{"formula": "Co5Fe3", "sg": "No. 65", "xc": "DFT-r2SCAN", "shear elastic modulus [GPa]": 108, "elastic modulus [GPa]": 275}
{"formula": "MgCu2Na2Si2Se6", "sg": "No. 5", "xc": "r2SCAN+rVV10", "net spin moment [μB/atom]": 0.00}
{"formula": "Co4Ca7Na5N12", "sg": "No. 6", "xc": "DFT-HSE06", "calculated E_g (direct) [eV]": 1.45}
{"formula": "Al2Cu2Fe", "sg": "No. 139", "case": "(107) surface plane", "xc": "DFT-r2SCAN", "surface energy [J m⁻²]": 1.87}
{"formula": "boron nitride (BN)", "sg": "No. 216", "xc": "DFT-r2SCAN", "density ρ [g/cm^3]": 3.50, "signed distance to the hull of all other phases (positive above) [meV/atom]": 73, "crystal binding energy relative to isolated atoms [eV atom⁻¹]": 6.77, "experiment": "density 3.45 g/cm³ (zincblende, experimental, not X-ray), cohesive energy 6.5 eV per atom (cubic, corrected for zero-point energy)"}
{"formula": "SrPtO3", "sg": "Pnma", "xc": "r2SCAN+rVV10", "ΔH_f [eV atom⁻¹]": -1.73}
{"formula": "gamma-nickel orthosilicate", "xc": "r2SCAN+U+rVV10", "ΔH_f [eV atom⁻¹]": -2.04, "experiment": "formation enthalpy -1390 kJ/mol (powder, 298.15 K)"}
{"formula": "SnMgBa", "sg": "No. 129", "xc": "DFT-r2SCAN", "cell volume per atom [Å^3/atom]": 33.3}